* Sc2AuGa (P4/mmm): r²SCAN atomic volume 19 Å³ per atom
* ZrTiCSb (P-6m2): r²SCAN atomic volume 16 Å³ per atom
* NpMoO4(OH)2 (P-1): r²SCAN+U atomic volume 11 Å³ per atom
* C17H22N2O2 (P1): r²SCAN+rVV10 atomic volume 8 Å³ per atom; vs experimental value: volume 8.79 Å³/atom (293 K, diffraction)
* Sc6CoBi2 (P-62m): r²SCAN atomic volume 23 Å³ per atom
* ordered Sr0.5Ca0.5Ga2 (Imm2): r²SCAN atomic volume 22 Å³ per atom
* Li2CdCl4 (Imma): r²SCAN atomic volume 22 Å³ per atom
* Sr2UZrO6 (P2_1/c): r²SCAN+U atomic volume 15 Å³ per atom
* ordered Ba2.5Sr0.5As2 (Immm): r²SCAN+rVV10 atomic volume 41 Å³ per atom
* Mg5PdAg6 (Immm): r²SCAN atomic volume 18 Å³ per atom
* Sr2TaO4 (I4/mmm): r²SCAN atomic volume 15 Å³ per atom
* Zr2FeCo3 (R-3m): r²SCAN atomic volume 14 Å³ per atom
* TiNbO4 (P-1): r²SCAN+U atomic volume 11 Å³ per atom
* Mg2AgAl2 (C2/m): r²SCAN atomic volume 18 Å³ per atom
* Ra3Np2N6 (I4/mmm): r²SCAN atomic volume 20 Å³ per atom
* LaAuGa2Al (Imm2): r²SCAN atomic volume 21 Å³ per atom
* ScMgZr (P4/nmm): r²SCAN atomic volume 23 Å³ per atom
* PaMo6S8 (R-3): r²SCAN atomic volume 18 Å³ per atom
* Pd4Pt4Sn (I4/mmm): r²SCAN atomic volume 15 Å³ per atom
* C20H30F6FeP (C2/m): r²SCAN+rVV10 atomic volume 9 Å³ per atom
* (NH4)2FeF5·H2O (Pbcn): r²SCAN+U+rVV10 atomic volume 9 Å³ per atom; vs experimental value: volume 8.93 Å³/atom (diffraction)
* MnNiIr2 (P4/mmm): r²SCAN atomic volume 13 Å³ per atom
* Pb4VSb3O13 (Cm): r²SCAN+U atomic volume 14 Å³ per atom
* CuFeI4 (I-4): r²SCAN+U+rVV10 atomic volume 35 Å³ per atom